Calculated properties

MACE-MPA-0 (machine-learned potential) predicts that monoclinic YNi₂B₂ (yttrium nickel boride) in C2/c has a volume of 12 Å³ per atom.
r2SCAN meta-GGA gives V2RhGa in P4/mmm a formation energy of -0.4 eV per atom.
DFT (PBEsol) gives orthorhombic ordered NaIn₀.₅Ga₀.₅H₂ in Amm2 (+0.8% uniaxial deformation along [001]) an energy relative to the unstrained cell of 0.114 meV/atom and a uniaxial stress, positive in tension of 0.289 GPa.
TASK predicts that monoclinic MoGaOI₄ in C2 has a largest spin moment on one atom of 1.301 μB.
DFT (PBEsol) gives hexagonal YPdAl a formation energy of -0.9 eV per atom.
DFT (PBEsol) gives Sr2Sc2O5 in C2/m a bulk modulus of 131 GPa.
TPSS gives cubic PtAlPb intermetallic in F-43m a density of states within about 0.2 eV of the Fermi level of 0.320 states/eV per atom and a mean Fermi velocity of 10.00 10⁵ m/s.
DFT (PBEsol) predicts that tetragonal Co₂FeAl intermetallic in P4/mmm has a volume of 11 Å³ per atom.
HSE06 hybrid DFT gives rhombohedral Ca₂RhPt₃ intermetallic in R-3m ([1-100]–[0001] shear strain: +4.5%) (remark: without LO-TO splitting) a highest zone-center phonon of 242 cm⁻¹.
DFT (PBEsol) predicts that monoclinic W₁₀AgAu intermetallic in C2/m has a volume of 16 Å³ per atom.
r2SCAN meta-GGA gives tetragonal ordered In₀.₄Al₀.₆P₀.₂As₀.₈ in I-4m2 (external pressure of 4 GPa) a lattice constant a of 4.034 Å, a lattice constant c of 28.53 Å, a density of 4.587 g/cm³, a mean distance to the nearest neighbour of 2.439 Å, a shortest distance from In to its first shell of neighbours of 2.570 Å and a longest distance from In to its first shell of neighbours of 2.572 Å.
HSE06 hybrid DFT gives LuOBr in P4/nmm a calculated band gap of 5.6 eV.
HSE06 hybrid DFT gives orthorhombic CN in Pnnm (under biaxial strain of -4.5% in the (010) plane, other dimensions fixed) a mean distance to the nearest neighbour of 1.377 Å, a shortest distance from C to its first shell of neighbours of 1.377 Å and a longest distance from C to its first shell of neighbours of 1.555 Å.
MGGAC gives trigonal Mg₂In₂S₂Se₃ in P-3m1 a hole mass (harmonic mean over directions) of 0.716 m_e.
DFT (PBEsol) predicts that trigonal SrAg₂S₂ (strontium silver sulfide) in P-3m1 (remark: doubtful) has a static dielectric constant of 15.
optB88-vdW gives rhombohedral In₄BNP₄ in R3m (using the Ga₄BNP₄ cell parameters) a density of states within about 0.2 eV of the Fermi level of 0.045 states/eV per atom.
GFN1-xTB (tight binding) predicts that tetragonal ordered Ge₀.₂₅Si₀.₇₅ in P-4m2 (uniaxial strain ∥ [100]: +2.4%, transverse dimensions constant) has a calculated band gap of 0.3 eV.
r2SCAN meta-GGA gives Co2PtPdSi2 in P4mm (+1.5% uniaxial strain along [110]) (remark: without LO-TO splitting) a highest zone-center phonon of 435 cm⁻¹.
rev-vdW-DF2 gives ZnSbAs in P3m1 (on the lattice of HgSbAs) a lowest optical phonon at the zone centre (negative if imaginary) of 63.96 cm⁻¹.
DFT (PBEsol) gives rhombohedral La₂Al₂Se (lanthanum aluminum selenide) in R-3m a density of states within about 0.2 eV of the Fermi level of 0.405 states/eV per atom, a shear modulus (Hill average) of 45.44 GPa, a Young's modulus (Hill average) of 111.8 GPa, an elastic constant C11 of 143.0 GPa, an elastic constant C12 of 39.86 GPa and an elastic constant C13 of 46.29 GPa.
r2SCAN meta-GGA gives MgAgCl3 in P-31m a formation energy of -1.5 eV per atom.
r2SCAN meta-GGA gives hexagonal ordered ZnW₀.₅Mo₀.₅N₂ in P-6m2 a calculated smallest direct gap of 1.711 eV.
In the lab, In2O3 (R-3c) shows a volume of 12.61 Å³/atom (diffraction). PBE0 predicts that In2O3 in C2/m has a volume of 12 Å³ per atom.
optB88-vdW gives trigonal Pb₂BO₃Br in P321 a formation energy of -1.9 eV per atom.
DFT (PBEsol) gives orthorhombic ordered Nb₀.₅Ta₀.₅WSi in Fmm2 a formation energy of -0.4 eV per atom.
DFT (PBEsol) gives cubic HfAuIn intermetallic in F-43m (remark: without LO-TO splitting) a highest zone-center phonon of 163 cm⁻¹.
r2SCAN-L predicts that Li2AgSn in Fm-3m has a formation energy of -0.3 eV per atom.
Experiment gives unstrained LaScO3 (Pnma) a band gap of 6.0 eV (onset of optical conductivity). HSE06 hybrid DFT predicts that LaScO3 in P-6m2 (on the lattice of LaYO3) has a calculated smallest direct gap of 3.273 eV.
HSE06 hybrid DFT gives tetragonal LiZn₂GaCd intermetallic in I-4m2 (remark: doubtful: it relaxed to a cell whose proportions differ from the given one's by over 8%) a formation energy of 0.0 eV per atom.
DFT (PBEsol) gives rhombohedral Sc₂PbTiO₆ (scandium lead titanium oxide) in R3 (ε_biax = +3.6% in the (0001) plane) a volume of 13 Å³ per atom.
DFT (PBEsol) gives orthorhombic SrYGa₂ intermetallic in Amm2 a longitudinal speed of sound in a polycrystal of 4.012 km/s, a transverse speed of sound in a polycrystal of 2.327 km/s and an elastic Debye temperature of 258.0 K.
vdW-DF3-opt2 gives hexagonal Mo₃Rh₂Pt intermetallic in P-6m2 (remark: without LO-TO splitting) a highest zone-center phonon of 210 cm⁻¹.